crystal & space group & case & theory & remark & result & experimental value \\
\hline
SnGeBi4Te8 & - & ultrathin sheet & rSCAN & doubtful & E_vac − E_CBM 5.05 eV & - \\
ZnMgTe2 & Pm, No. 6 & - & LDA & - & energy per atom referenced to the Cm-ordered phase with 58% unlike pairs 4.810 meV/atom & - \\
K2Te3 & Pnma, No. 62 & ε_biax = +1.5% in the (001) plane & PBE & - & strain energy 1.348 meV/atom; mean in-plane stress (negative in compression) 0.357 GPa & - \\
LiNiLa2Sb4 & P-4m2, No. 115 & ε_biax = -1% in the (100) plane & revPBE & - & mean density of states in a window of roughly ±0.2 eV centred on EF 0.408 states/eV per atom & - \\
rock salt NaF & - & - & PBE0@PBE & - & theoretical bandgap energy 8.95 eV & band gap = 11.6 eV (NaCl structure) \\
GdSeO3Cl & Pnma, No. 62 & - & PBE+U & - & cell length a 7.510 Å; unit cell dimension b 7.132 Å; unit-cell parameter c 8.941 Å & - \\
half-Heusler BiPtDy & - & ε_biax = +2.4% in the (001) plane & PBEsol & - & cell volume per atom 25.3 Å³/atom & - \\
LiSbS2 & C2/c, No. 15 & ε_[010] = -0.8%, uniaxial & SevenNet-0 (machine-learned potential) & - & strain energy 0.149 meV/atom; applied uniaxial stress (σ > 0 for tension) -0.278 GPa & - \\
hexagonal FeGe & P6/mmm & - & AM05 & - & mean density of states in a window of roughly ±0.2 eV centred on EF 0.799 states/eV per atom; spin polarization P close to the Fermi level -58.79 %; maximum site-projected spin moment 1.332 μ_B & ordered moment = 1.6 μB (single crystal, for Fe, 4.2 K, single-crystal neutron diffraction) \\
TiO2-B & - & ε_[010] = -0.75%, uniaxial & vdW-DF-cx & - & theoretical bandgap energy 2.84 eV & TiO2 (TiO2 (B), C2/m): band gap = 3.0 eV (n-type) \\
GaIn3Te2Se2 & Cm, No. 8 & - & vdW-DF-cx & - & theoretical bandgap energy 0.16 eV & - \\
Al2Ni3Mn & I4/mmm, No. 139 & I4/mmm configuration, 67% heteroatomic pairs & PBEsol & - & calculated density 6.753 g/cm^3; mean NN distance 2.469 Å; cell length a 4.042 Å; unit-cell parameter c 17.16 Å & - \\